First-principles data

trigonal Co5Pd4Ni [No. 156], +2% uniaxial strain along [1-100] | r²SCAN | average DOS within approximately ±0.2 eV of the Fermi level: 0.849 states/eV per atom | spin polarisation near the Fermi level: -69.14 % | maximum local spin moment: 2.125 μ_B
tetragonal carbon diselenide [No. 136], at 1 GPa | HSE06+D3 | computed energy band gap: 2.8 eV
cubic Mo15Co [No. 221], +0.75% uniaxial strain along [111] | PBEsol | average DOS within approximately ±0.4 eV of the Fermi level: 0.801 states/eV per atom | spin polarisation near the Fermi level: -3.70 % | maximum local spin moment: 1.238 μ_B | strain energy per atom: 0.701 meV/atom | uniaxial stress (+ tensile, − compressive): 2.085 GPa
monoclinic ZrSnPt2Se8 [No. 12] | rev-vdW-DF2 | mean atomic volume: 24 Å³ per atom
tetragonal Sr2Ag4Si3 [No. 119] | PBEsol | formation energy from the elements: -0.3 eV/atom
triclinic AgGaClBr3 [No. 1] | PBEsol+D3 (remark: doubtful: it includes the strain energy of another functional's geometry) | formation energy from the elements: -0.9 eV/atom
alpha-cristobalite SiO2 [P41212] | PBEsol | mean atomic volume: 15 Å³ per atom [measured: volume = 14.27 Å³/atom (diffraction)]
Ru2CuAl2Ga [I4/mmm] | PBEsol (remark: doubtful) | c lattice constant: 17.08 Å
trigonal Pb3Cl4Br2 [No. 164] | r2SCAN+rVV10 | mass density: 5.731 g/cm3 | average distance from each atom to its closest neighbor: 3.004 Å | cell parameter a: 4.979 Å | c lattice constant: 12.46 Å | average distance from the Pb site to its 6 nearest neighbors: 3.040 Å
orthorhombic CH3Cl3Sn [No. 62] | r2SCAN+D3(BJ) | mean atomic volume: 19 Å³ per atom [measured: volume = 20.38 Å³/atom (293 K, diffraction)]
V2FeGaN [P4/mmm] | PET-OMat-S (machine-learned potential) (remark: doubtful: the cell is unstable against strain in DFT) | bulk modulus B0: 187 GPa
orthorhombic Y2Ga4ScAlN8 [No. 38] | TASK | median energy of optical transitions: 7.504 eV